Computed values

[PBEsol] Ge3Si11 (space group Imm2), 6 GPa: cell length a = 3.801 Å, b lattice parameter = 3.801 Å, c-axis length = 37.55 Å, density = 3.226 g/cm3, ⟨d_NN⟩ = 2.321 Å, minimum first-shell distance around Ge = 2.340 Å
[PBEsol] V3TaO8 (space group Amm2), under uniaxial strain of +1% in the [010] direction: cell length a = 5.904 Å, b lattice parameter = 5.778 Å, c-axis length = 8.443 Å, density = 5.324 g/cm3, ⟨d_NN⟩ = 1.820 Å, minimum first-shell distance around V = 1.679 Å
[PBE] Ga3As2Sb (space group Cm): cell length a = 21.69 Å, b lattice parameter = 4.183 Å, c-axis length = 7.239 Å, density = 5.155 g/cm3, ⟨d_NN⟩ = 2.520 Å, cell angle beta (conventional cell) = 109.4 deg
[PBE] IrNi3Ge2Si2 (space group Pm), +3% biaxial strain in the (001) plane: cell length a = 5.507 Å, b lattice parameter = 3.543 Å, c-axis length = 5.735 Å, density = 8.456 g/cm3, ⟨d_NN⟩ = 2.363 Å, minimum first-shell distance around Si = 2.313 Å
[PBEsol] Y2CoO4 (space group I4/mmm), at 4 GPa: cell length a = 3.750 Å, c-axis length = 11.59 Å, density = 6.131 g/cm3, ⟨d_NN⟩ = 2.056 Å, average distance from the Co site to its 4 nearest neighbors = 1.875 Å
[PBEsol] Al5V2 (space group P4/mbm), (001) biaxial strain, ε = +0.5%: cell length a = 8.997 Å, c-axis length = 2.689 Å, density = 3.614 g/cm3, ⟨d_NN⟩ = 2.672 Å, minimum first-shell distance around Al = 2.649 Å, longest center-to-vertex distance in the Al coordination polyhedron = 2.937 Å
[PBEsol] ordered KCl0.5Br0.5 (space group R-3m), (0001) biaxial strain, ε = -1%: cell length a = 4.458 Å, c-axis length = 22.36 Å, density = 2.505 g/cm3, ⟨d_NN⟩ = 3.152 Å, minimum first-shell distance around K = 3.126 Å, longest center-to-vertex distance in the K coordination polyhedron = 3.231 Å
[LDA] VMoCo2P4 (space group P-6m2): cell length a = 3.234 Å, c-axis length = 10.91 Å, density = 6.529 g/cm3, ⟨d_NN⟩ = 2.264 Å, minimum first-shell distance around Mo = 2.446 Å, longest center-to-vertex distance in the Mo coordination polyhedron = 2.746 Å
[PBE] HfMo2N3 (space group P-6m2): cell length a = 2.939 Å, c-axis length = 17.16 Å, density = 10.67 g/cm3, ⟨d_NN⟩ = 2.213 Å
[PBE] SnTiO4 (space group Pnc2), under uniaxial strain of -1.6% in the [010] direction: cell length a = 5.130 Å, b lattice parameter = 4.625 Å, c-axis length = 5.793 Å, density = 5.570 g/cm3, ⟨d_NN⟩ = 1.926 Å, minimum first-shell distance around O = 1.852 Å
[PBEsol] CuYOS (space group Pmm2), 20 GPa: cell length a = 3.649 Å, b lattice parameter = 4.157 Å, c-axis length = 3.763 Å, density = 5.833 g/cm3, ⟨d_NN⟩ = 2.083 Å, longest center-to-vertex distance in the Cu coordination polyhedron = 2.240 Å
[rev-vdW-DF2] RePdTe4 (space group P-3m1), 1.5 GPa: cell length a = 3.925 Å, c-axis length = 11.06 Å, density = 9.039 g/cm3, ⟨d_NN⟩ = 2.692 Å, minimum first-shell distance around Te = 2.679 Å, longest center-to-vertex distance in the Te coordination polyhedron = 2.705 Å
[PBEsol] perite BiPbO2Cl, (100) biaxial strain, ε = -1%: cell length a = 5.640 Å, b lattice parameter = 12.12 Å, c-axis length = 5.513 Å, density = 8.523 g/cm3, ⟨d_NN⟩ = 2.463 Å, minimum first-shell distance around Cl = 3.219 Å; vs measured: BiPbO2Cl (Cmcm): a = 5.627, b = 12.425, c = 5.575 Å (diffraction, on the paper's own axes); unstrained BiPbO2Cl (perite, Cmcm): density 8.16 g/cm³
[PBEsol] L21 Co2MnSi: cell length a = 5.560 Å, density = 7.764 g/cm3, ⟨d_NN⟩ = 2.407 Å; vs measured: a = 5.66 Å (L2_1)
[r²SCAN] InHgPt (space group P3m1), ordered, space group P3m1, 67% unlike pairs: cell length a = 4.589 Å, c-axis length = 10.96 Å, density = 12.72 g/cm3, ⟨d_NN⟩ = 2.766 Å
[PBEsol] TaNbO5 (space group P21/m): cell length a = 3.832 Å, b lattice parameter = 7.691 Å, c-axis length = 6.752 Å, density = 6.132 g/cm3, ⟨d_NN⟩ = 1.919 Å, cell angle beta (conventional cell) = 105.6 deg